Computed values

strontium magnesium gadolinium silicide (Sr₉Mg₂Gd₂Si₁₀) (space group C2/m, #12)
functional: PBE+U
net magnetic moment: 0.70 μB/atom

SnSi₃O₈ (space group P3m1, #156)
functional: MACE-MPA-0+D3(BJ) (machine-learned potential)
remark: without LO-TO splitting
highest zone-center phonon frequency: 1205 cm-1

AlGa₅N₃Sb₃ (space group R3, #146)
functional: PBE
density of states within about 0.4 eV of the Fermi level: 0.297 states/eV per atom

chromium manganese phosphide (CrMnP₂) (space group P3̄m1, #164), in the unit cell of CrMnAs₂
functional: PBE
mean distance to the nearest neighbour: 2.526 Å
mean distance from the P site to its 6 nearest neighbours: 2.527 Å

In2GaP3 (space group P3m1)
functional: PBEsol
formation energy: -0.24 eV/atom

AlB2-type TiB₂
functional: PBEsol
volume: 8.4 Å³/atom
observed: volume = 8.59 Å³/atom (diffraction)

Al₂GaInSc₂N₆ (space group P1, #1)
functional: PET-OMat-S (machine-learned potential)
bulk modulus: 186 GPa

Ti₂GeO₆ (space group C2, #5)
functional: MACE-MPA-0 (machine-learned potential)
remark: without LO-TO splitting
highest zone-center phonon frequency: 882 cm-1

SrHF (space group F-43m), -0.75% biaxial strain in the (001) plane
functional: PBEsol
lowest optical phonon at the zone centre (negative if imaginary): 226.8 cm⁻¹
mean electronic relative permittivity: 2.835

iron oxide (FeO₂) (space group Fd3̄m, #227)
functional: vdW-DF2
volume: 11.2 Å³/atom
observed: FeO2 (P1): volume = 14.21 Å³/atom (diffraction)

ZnPbSSe (space group P3m1, #156), uniaxially strained by +0.75% along [11̄00]
functional: PBE+D3(BJ)
remark: doubtful: the gap is so narrow that the bands may be inverted
hole mass (harmonic mean over directions): 0.304 m_e

Pt₂NiAg₂Cu₇ intermetallic (space group Pmmm, #47), at 16 gigapascals
functional: PBEsol
lattice constant a: 3.517 Å
lattice constant b: 3.707 Å
lattice constant c: 10.94 Å
density: 12.91 g/cm³
mean distance to the nearest neighbour: 2.497 Å
shortest distance from Ag to its first shell of neighbours: 2.507 Å